First-principles data

Within PW91, a (100)-oriented surface of Ca1 Mg2 S5 Sn2 (#139) (4.0 Å thick film) is found to have an ionisation energy of 4.99 eV.

Within HSE06, a sheet of MoW2Te6 is found to have an ionisation energy of 5.06 eV.

A (001)-oriented surface of tetragonal LaNbO₄ (8.8 Å thick film) was studied in r2SCAN, where its ionisation energy equals 7.14 eV.

Within PBE+rVV10L, a (001)-oriented surface of Ge1 O4 Zr1 (#88) (7.9 Å thick film) is found to have an ionisation energy of 7.54 eV.

Within PBE, the (11-20) surface of In2AlAsSb2 (P3m1) (6.7 Å film) is found to have an ionisation energy of 4.81 eV.

Within PBEsol+U, a (0001)-oriented surface of Li2 Mn1 O2 (#164) (15.7 Å thick film) is found to have an ionisation energy of 2.44 eV.

Within PBE, a (010)-oriented surface of La1 O4 Ta1 (#36) (22.0 Å thick film) is found to have an ionisation energy of 6.06 eV.

Within HSE06, a (112̄0)-oriented surface of Al3 N1 P2 (#156) (7.2 Å thick film) is found to have an ionisation energy of 6.02 eV.

Within HSEsol, the (100) surface of CdHgTe2 (Pmn21) (4.6 Å film) is found to have an ionisation energy of 5.89 eV.

A (110)-oriented surface of Ga1 P1 (9.7 Å thick film) was studied in HSE06@PBE, where its ionisation energy equals 5.77 eV. In the lab, it shows an ionisation energy of 6.01 eV ((110) face).

Within PBE+D3(BJ), a (110)-oriented surface of B1 LiCl (9.0 Å thick film) is found to have an ionisation energy of 6.60 eV.

Within PBE, a (001)-oriented surface of Hf1 O4 Ti1 (#13) (10.1 Å thick film) is found to have an ionisation energy of 5.99 eV.

A (001)-oriented surface of Ge (H-passivated thin film, t = 5.7 Å) was studied in PBE, where its ionisation energy equals 5.11 eV.

Within r2SCAN+D3(BJ), a (101̄0)-oriented surface of 2H-AlP (6.7 Å thick film) is found to have an ionisation energy of 6.00 eV.

A (010)-oriented surface of Al1 As1 Au1 Br1 (#9) (13.7 Å thick film) was studied in r2SCAN+D4, where its ionisation energy equals 5.50 eV.

Within LDA, the (100) surface of Na3VO4 (I-42m) (5.0 Å film) is found to have an ionisation energy of 4.65 eV.

A (100)-oriented surface of In1 N2 Sc1 (#12) (6.8 Å thick film) was studied in LDA, where its ionisation energy equals 4.35 eV.

Within r2SCAN, a (100)-oriented surface of Al4 Ga1 P5 (#119) (5.8 Å thick film) is found to have an ionisation energy of 5.78 eV.

Within LDA, a free-standing 2D crystal of rhombohedral Sb₂Se₃ (3-layer stack) is found to have an ionisation energy of 5.36 eV. In experiments on Sb2Se3 (orthorhombic, Pbnm setting, Pnma), the ionisation energy is 5.13 eV ((100) face, XPS valence band edge and secondary electron cut-off).

Within LDA, a (112̄0)-oriented surface of Al1 Ga1 In1 N3 (#156) (6.6 Å thick film) is found to have an ionisation energy of 5.76 eV.

A free-standing 2D crystal of Pt1 S4 Sn1 (#12) (1L) was studied in HSE06, where its ionisation energy equals 6.76 eV.

A (112̄0)-oriented surface of As3 Ga1 In2 (#156) (4.2 Å thick film) was studied in PBEsol, where its ionisation energy equals 5.17 eV.

A (010)-oriented surface of Nb1 O5 Ta1 (#11) (5.8 Å thick film) was studied in PBE, where its ionisation energy equals 6.21 eV.

Within HSE06@PBE, a (110)-oriented surface of rutile GeO₂ (#136) (6.3 Å thick film) is found to have an ionisation energy of 9.47 eV.